Crystal, Symmetry, Functional, Remark, Average volume per atom [Å3/atom], measured
IrO2 (iridium dioxide), P42/mnm, DFT-PBE, -, 11, volume 10.68 Å³/atom (diffraction)
cementite-type Pd3Si, -, optB86b-vdW, -, 15, -
K4Ge(P2S6)2, C2/c, BLYP, it relaxed far from the starting structure, 34, "volume 25.91 Å³/atom (293 K, diffraction)"
alpha-indium(I) chloride, P213, rev-vdW-DF2, -, 29, volume 29.56 Å³/atom (diffraction)
B32 lithium aluminide, -, B3LYP, -, 16, -
Ag2Nb(S2)(P2S6), Pnma, DFT-PBE, -, 22, volume 20.92 Å³/atom (diffraction)
half-Heusler TiCoSn, -, BLYP, -, 18, volume 17.97 Å³/atom (diffraction)
MnGa4, Im-3m, revPBE+D3, -, 17, -
ceria (CeO2), Fm-3m, RPBE, -, 14, volume 13.20 Å³/atom (diffraction)
green phase BaSm2CuO5, -, r²SCAN0, -, 14, volume 14.42 Å³/atom (diffraction)
1T-PtS2, P-3m1, DFT-r2SCAN, -, 20, volume 18.26 Å³/atom (diffraction)
CsSmCdSe3, Cmcm, rVV10, -, 33, "volume 31.66 Å³/atom (153 K, diffraction)"